Simulation summary

| compound | space group | system | functional | result | experiment |
|---|---|---|---|---|---|
| monoclinic Sc6InAlN8 | #8 | - | r2SCAN+SOC | calculated maximum gap around the Fermi energy 0.972 eV; calculated occupied-unoccupied gap 0.972 eV | - |
| hexagonal YTlSSe | #186 | - | HSE06 hybrid DFT | calculated maximum gap around the Fermi energy 1.927 eV; calculated occupied-unoccupied gap 1.927 eV | - |
| Ga7AlN6P2 | Pm | - | mBJ | calculated maximum gap around the Fermi energy 0.639 eV; calculated occupied-unoccupied gap 0.639 eV | - |
| Pb2HfSnO6 | R3 | Al substituting for Pb (site 1 of 2), 1 in 6 | B1WC | calculated maximum gap around the Fermi energy 1.217 eV; calculated occupied-unoccupied gap 1.154 eV; total magnetization of the cell 1 μB; maximum local spin moment 0.318 μB | - |
| tetragonal ordered ZnS0.875Se0.125 | #115 | indium-on-zinc substitution (site 3 of 4), 12.5% In-doped | r2SCAN meta-GGA | calculated maximum gap around the Fermi energy 1.278 eV; calculated occupied-unoccupied gap 0.000 eV | - |
| trigonal Cd5ZnS5Te | #156 | - | HSE06 hybrid DFT | calculated maximum gap around the Fermi energy 0.595 eV; calculated occupied-unoccupied gap 0.595 eV | - |
| orthorhombic MgGeN2 | #33 | - | r2SCAN+D3(BJ) | calculated maximum gap around the Fermi energy 3.424 eV; calculated occupied-unoccupied gap 3.424 eV | MgGeN2 (Pna21): band gap 4.28 eV (film, optical transmittance) |
| ilmenite LiNbO3 | - | tantalum-on-lithium substitution, on 1 of 8 sublattice sites | DFT-LDA | calculated maximum gap around the Fermi energy 2.584 eV; calculated occupied-unoccupied gap 0.586 eV | LiNbO3 (R3c): optical gap 3.72 eV (single crystal, undoped) |
| rhombohedral ordered In0.375Al0.625P | #160 | neutral vacant phosphorus site (site 6 of 8), 48-atom simulation cell | DFT (PBEsol) | calculated maximum gap around the Fermi energy 0.462 eV; calculated occupied-unoccupied gap 0.000 eV | - |
| SrSnGeO5 | C2/c | neutral O interstitial, 32-atom cell | r2SCAN meta-GGA | calculated maximum gap around the Fermi energy 2.854 eV; calculated occupied-unoccupied gap 2.854 eV | - |
| Ruddlesden-Popper Sr2TiO4 | - | - | vdW-DF3-opt2 | calculated maximum gap around the Fermi energy 2.083 eV; calculated occupied-unoccupied gap 2.083 eV | band gap 3.52 eV (powder, 295 K, diffuse reflectance) |
| orthorhombic SrGa2S4 | #66 | - | HSE06 hybrid DFT | calculated maximum gap around the Fermi energy 3.866 eV; calculated occupied-unoccupied gap 3.866 eV | SrGa2S4 (orthorhombic, Fddd): band gap 4.4 eV |